Calculated properties

MS2 predicts that Ba₂SbVN₄ (#99) has a calculated band gap Eg of 0.00 eV.
DFT (r2SCAN) predicts that chalcopyrite CuBS₂ (+1.6% isotropic strain within the (100) plane) has a calculated band gap Eg of 2.07 eV. In experiments on CuBS2 (I-42d), the optical gap is 3.61 eV (at an unstated temperature, by diffuse reflectance, on a powder).
hybrid DFT (HSE06) predicts that Nb₂Mo₅Co intermetallic (#47) has a calculated band gap Eg of 0.00 eV.
DD-RSH-CAM gives CsHBr₂ (#140) a calculated band gap Eg of 7.44 eV.
GW (G0W0 from HSE06) predicts that Ba₂SBr₂ (#166) has a calculated band gap Eg of 5.38 eV.
optB86b-vdW predicts that lutetium silver phosphide (LuAgP₂) (#129) (cell parameters taken from LuCuP₂) has a calculated band gap Eg of 0.00 eV.
HSE12 gives Zn₅HgSe₃Te₃ (#156) a calculated band gap Eg of 1.51 eV.
hybrid DFT (HSE06) gives ZrCdAl2 (P4/mmm) a calculated band gap Eg of 0.00 eV.
HSE06+D3 predicts that Se (Cmcm) has a calculated band gap Eg of 1.55 eV. In experiments on Se (P3121), the band gap is 1.81 eV.
WC predicts that zinc-blende HgSe (F-43m) (+4.5% shear strain between [001] and [110]) has a calculated band gap Eg of 0.00 eV. In experiments on unstrained HgSe (F-43m), the band gap is 0.0 eV (zero-gap material).
hybrid DFT (HSE06) predicts that gadolinium scandium oxide (Gd₂Sc₂O) (#123) (P = 8 GPa) has a calculated band gap Eg of 0.00 eV.
DD-RSH-CAM gives barium strontium indium oxide (BaSrIn₄O₈) (#6) a calculated band gap Eg of 4.74 eV.
vdW-DF2 predicts that YLuCl₂Br₄ (#5) (+1.5% isotropic strain within the (001) plane) has a calculated band gap Eg of 3.99 eV.
AM05 gives lithium osmium iodide (LiOsI₆) (#166) (P = 1 GPa) a calculated band gap Eg of 0.00 eV.
r2SCAN+SOC predicts that HfZr₂CoNi₂Al₃ (#38) (+2% isotropic strain within the (001) plane) has a calculated band gap Eg of 0.00 eV.
hybrid DFT (HSE06) predicts that SrCuSn intermetallic (#194) has a calculated band gap Eg of 0.00 eV.